Computed values

DFT (r2SCAN) run on SnAg2BaS4 (space group No. 23), under biaxial strain of +0.5% in the (001) plane finished: calculated band gap = 0.82 eV [experimental value: SnAg2BaS4 (I222): optical gap 1.77 eV (at room temperature, by diffuse reflectance, on a polycrystalline sample)]
DFT (r2SCAN) run on Ga3AlAs3Sb (space group Pmm2) finished: calculated smallest direct gap = 0.752 eV
PW91 run on gallium(III) arsenide (GaAs) (space group No. 216), in the GaP lattice (remark: doubtful) finished: mean electronic relative permittivity = 12.20, long-wavelength refractive index (mean over directions) = 3.493 [experimental value: unstrained GaAs (F-43m): electronic permittivity 10.9 (used at 9-11 um), refractive index 3.37 (at 1600 nm)]
PBE+D3(BJ) run on nickel thiophosphate (NiPS3) (space group No. 12) finished: calculated band gap = 0.44 eV [experimental value: band gap 1.6 eV]
rev-vdW-DF2 run on ScGe2SbTe5 (space group No. 156), at 4 GPa finished: volume = 27.0 Å³/atom
DFT-PBEsol run on ordered CsCl0.5Br0.5 (space group No. 225) finished: bulk modulus = 17 GPa
DFT (r2SCAN) run on ordered K0.5Na0.5AlTe2 (space group No. 97), [001] axis strained uniaxially by +3% (remark: without LO-TO splitting) finished: highest zone-center phonon = 334 cm-1
DFT-PBE run on CsNaCl2 (space group Cmcm) finished: formation energy = -1.89 eV/atom
DFT-PBE run on GaAlBN3 (space group P3m1), at 1.5 GPa finished: volume = 9.4 Å³/atom
DFT-PBEsol run on ordered HfGe0.5Si0.5S (space group No. 115) finished: density = 8.738 g/cm³, mean distance to the nearest neighbour = 2.598 Å, lattice constant a = 3.538 Å, lattice constant c = 7.922 Å, mean distance from the S site to its 4 nearest neighbours = 2.646 Å
DFT-PBE run on ordered Pt2Ge0.5Si0.5 (space group No. 59) finished: volume = 15.7 Å³/atom
MACE-MPA-0 (machine-learned potential) run on ordered Hf0.5Zr0.5NbSe4 (space group No. 10) finished: lowest optical phonon at the zone centre (negative if imaginary) = 36.92 cm⁻¹